| Formula | Symmetry | System | Functional | Remark | Result | experiment |
|---|---|---|---|---|---|---|
| MoPdCoNiGe2 | P4mm | 2 + 2 superlattice | TASK | doubtful: the average over energy may be far from the value at the Fermi level itself, and can even change the other way | DOS within ~0.4 eV of E$_F$ 0.788 states/eV per atom | - |
| W2SiGe3 | Amm2 | - | DFT (r2SCAN) | - | K$_0$ 200 GPa | - |
| SrH2S2 | - | sheet, two layers, parallel, H over Sr | DFT (LDA) | - | computed E$_g$^dir 3.528 eV | - |
| TiPdNiAl | F-43m | - | MACE-MPA-0 (machine-learned potential) | - | K$_0$ 144 GPa | - |
| YbPtPb$_2$ | No. 123 | - | DFT (r2SCAN) | doubtful: two programs disagree under PBEsol | ρ$_{calc}$ 13.99 g/cm^3; length of lattice vector a 4.525 Å; lattice parameter c 4.536 Å | - |
| BaSrMg2O8 | C2 | 2 + 2 superlattice | hybrid DFT (HSE06) | - | ρ$_{calc}$ 4.313 g/cm^3; nearest-neighbor distance averaged over all atoms 1.756 Å; length of lattice vector a 6.547 Å; lattice parameter b 3.884 Å; lattice parameter c 24.34 Å; angle between the a and c axes of the conventional cell 92.45 deg | - |
| NbTiMoCo | No. 99 | - | DFT-PBEsol | - | E$_f$ -0.18 eV atom⁻¹ | - |
| CsLaCdS$_3$ | No. 63 | - | DFT-PBEsol | - | CBM effective mass 0.32 mₑ | - |
| L12 NbIr$_3$ | - | - | DFT-PBEsol | - | E$_f$ -0.62 eV atom⁻¹ | - |
| NiAs-type aluminum arsenide | - | - | LAK | - | E$_f$ -0.16 eV atom⁻¹ | AlAs (F-43m): formation enthalpy -0.585 eV/atom |
| NiPtO$_4$ | No. 164 | superlattice period 4 + 4 | r2SCAN+rVV10 | - | E$_f$ -0.66 eV atom⁻¹ | - |
| Nb$_4$Ru$_2$Co$_3$Pt$_3$ | No. 166 | superlattice period 2 + 2 | DFT-PBEsol | - | DOS within ~0.4 eV of E$_F$ 1.283 states/eV per atom; spin polarization ratio near the Fermi energy -1.82 %; largest local magnetic moment (spin contribution) 0.293 Bohr magnetons | - |
| ordered MgS$_{0.25}$Se$_{0.75}$ | No. 121 | - | DFT (r2SCAN) | doubtful | hole eff. mass (directional harmonic avg.) 0.618 mₑ | - |
| delta-tungsten mononitride | No. 187 | - | MS2 | - | DOS within ~0.4 eV of E$_F$ 0.516 states/eV per atom | - |
| ordered NaSr$_{0.5}$Ca$_{0.5}$Sb | No. 115 | superlattice period 4 + 4 | hybrid DFT (HSE06) | - | volume 35.2 Å^3/atom | - |
| ordered K$_{0.5}$Rb$_{0.5}$CuC$_2$ | No. 123 | superlattice period 1 + 1 | PET-MAD-S 1.6+D3(BJ) (machine-learned potential) | - | arithmetic mean of the Voigt and Reuss shear moduli 16.34 GPa; isotropic Young's modulus in the Voigt–Reuss–Hill (VRH) scheme 42.24 GPa; C11 28.47 GPa; C12 18.06 GPa; C13 -2.66 GPa; C33 335.0 GPa | - |
| A-type Y2O3 | P-3m1 | - | MS1 | - | volume 13.7 Å^3/atom | Y2O3 (Ia-3): volume 14.81 Å³/atom (diffraction) |
| RuIrNi$_4$Al$_2$C | No. 99 | superlattice period 1 + 1 | DFT-PBEsol | - | DOS within ~0.4 eV of E$_F$ 0.663 states/eV per atom | - |
| Sr$_2$MnZnO$_2$SeS | No. 156 | superlattice period 1 + 1 | WC | - | largest local magnetic moment (spin contribution) 3.972 Bohr magnetons | - |
| lanthanum niobate | No. 36 | - | DFT (r2SCAN) | - | ρ$_{calc}$ 5.991 g/cm^3; nearest-neighbor distance averaged over all atoms 2.016 Å; length of lattice vector a 3.945 Å; lattice parameter b 14.64 Å; lattice parameter c 5.678 Å; Nb–neighbour distance averaged over the 6 closest atoms 1.995 Å | LaNbO4 (monoclinic, C2/c): density 5.906 g/cm³ (powder, X-ray density, XRD unit cell) |
| Mn$_2$NiPdAl$_4$ | No. 47 | superlattice period 1 + 1 | DFT-PBEsol | - | net magnetization 0.51 μB per atom | - |
| BiSeI | P63mc | - | optPBE-vdW | - | C33 20.31 GPa; C44 5.89 GPa; Poisson's ratio (Hill) 0.279 | - |
| Cr$_2$NiB$_2$ | No. 71 | - | r2SCAN-L | - | DOS within ~0.4 eV of E$_F$ 0.652 states/eV per atom | - |
| Zr2Nb2AlGa | P4mm | 1 + 1 superlattice | PET-MAD-S 1.6 (machine-learned potential) | - | ω$_{max}$(Γ) of the simulation cell 310.6 cm^-1 | - |